DFT results

[hybrid DFT (HSE06)] Ba3(AsO4)2 (space group R-3m): calculated E_g (direct) = 6.49 eV
[hybrid DFT (HSE06)] HgAu2GeSeS3 (space group Cm, #8): calculated E_g (direct) = 1.50 eV, calculated energy gap including spin-orbit interaction = 1.30 eV, mass density = 6.85 g/cc, ΔE vs. competing phases = 121 meV/atom
[HSE06+D3] AgIn3Sb2Te2 (space group P-4m2, #115): calculated E_g (direct) = 0.61 eV, calculated energy gap including spin-orbit interaction = 0.38 eV, mass density = 6.00 g/cc, ΔE vs. competing phases = 20 meV/atom
[hybrid DFT (HSE06)] Cu2CdGeTeS3 (space group Cm, #8): calculated E_g (direct) = 1.24 eV, calculated energy gap including spin-orbit interaction = 1.19 eV
[hybrid DFT (HSE06)] CaMgO2 (space group Pmmn, #59): calculated E_g (direct) = 5.95 eV
[hybrid DFT (HSE06)] ordered BeSn0.5Ge0.5P2 (space group I-4, #82): calculated E_g (direct) = 1.85 eV, calculated energy gap including spin-orbit interaction = 1.59 eV
[hybrid DFT (HSE06)] ordered Ga0.75Al0.25N (space group Pm, #6): calculated E_g (direct) = 3.73 eV, mass density = 5.45 g/cc, ΔE vs. competing phases = 4 meV/atom; vs experiment: Ga0.75Al0.25N (alloy, P63mc): band gap = 3.95 eV (film, 106 nm, 300 K, spectroscopic ellipsometry)
[hybrid DFT (HSE06)] cubic double perovskite Ba2CaMoO6: calculated E_g (direct) = 3.53 eV, calculated energy gap including spin-orbit interaction = 3.47 eV